DFT results

Cr6CSb2N (space group Fm-3m, no. 225)
functional: PBE
net magnetic moment: 0.00 μB per atom

Na3LiPd2Hg2 (space group I-42d)
functional: r2SCAN
density: 7.50 g/cm³
energy above competing phases: 36 meV/atom
cohesive energy: 1.98 eV/atom
states at Fermi level: 0.28 per eV per atom

zinc blende BePo
functional: r²SCAN+rVV10
bulk modulus: 52 GPa

MnCoSi4 (space group P4/mmm, no. 123)
functional: r2SCAN
net magnetic moment: 0.03 μB per atom

ThCr2Si2-type PrCo2Si2 (space group I4/mmm, no. 139)
functional: PBE
density: 6.64 g/cm³
energy above competing phases: -70 meV/atom
states at Fermi level: 0.61 per eV per atom

PtIn (space group P63/mmc, no. 194)
functional: r2SCAN
formation energy: -0.63 eV per atom

KMo6S8 (space group R-3, no. 148)
functional: r2SCAN
volume: 19.7 Å³ per atom

Li4Y3Al7 (space group Immm)
functional: PBE
formation energy: -0.28 eV per atom

Cs2MgVCl6 (space group P-3m1, no. 164)
functional: r²SCAN+rVV10
formation energy: -2.21 eV per atom

Li2AuCl3 (space group C2/m, no. 12)
functional: r²SCAN+rVV10
calculated band gap: 3.19 eV

Pb2VCl6 (space group Fm-3m)
functional: PBE
density: 5.15 g/cm³
energy above competing phases: 169 meV/atom
cohesive energy: 3.25 eV/atom
states at Fermi level: 0.31 per eV per atom

YV6Ge6 (space group P6/mmm, no. 191)
functional: r2SCAN
net magnetic moment: 0.00 μB per atom

TiFeAs (space group P4/nmm, no. 129)
functional: PBEsol
formation energy: -0.73 eV per atom

HfS2 (space group P63mc, no. 186)
functional: r²SCAN+rVV10
exfoliation energy: 16.8 meV/Å²

Li2CN2 (space group I4/mmm, no. 139)
functional: r2SCAN
density: 1.54 g/cm³
energy above competing phases: -366 meV/atom
cohesive energy: 4.83 eV/atom
expt.: density 1.51 g/cm³ (tetragonal)

Tl2MoCl6 (space group I4/mmm, no. 139)
functional: r²SCAN+U+rVV10
largest atomic moment: 1.42 μB
magnetisation: 0.00 T
lead of parallel spins over the best other order: -5 meV per magnetic atom

TlV2O4(IO3)3 (space group Ima2)
functional: r²SCAN+rVV10
volume: 14.6 Å³ per atom
expt.: volume 15.23 Å³/atom (293 K, diffraction)

Li2MnF4 (space group Fd-3m, no. 227)
functional: PBE
formation energy: -2.65 eV per atom

GdAg2Cd4 (space group I4/mmm, no. 139)
functional: r2SCAN
formation energy: -0.18 eV per atom

Nb5PtAuBe (space group Fmmm)
functional: PBE
volume: 16.8 Å³ per atom

VOsSi (space group Pnma, no. 62), non-spin-polarized
functional: r2SCAN
shear modulus: 83 GPa
Young's modulus: 223 GPa

NiSeS (space group P2/m, no. 10)
functional: r2SCAN
net magnetic moment: 0.00 μB per atom

IrSn (space group P213, no. 198)
functional: PBE
formation energy: -0.05 eV per atom

Ti2Ta2GaC3 (space group P63/mmc, no. 194)
functional: r2SCAN
density: 9.44 g/cm³
energy above competing phases: 19 meV/atom
states at Fermi level: 0.50 per eV per atom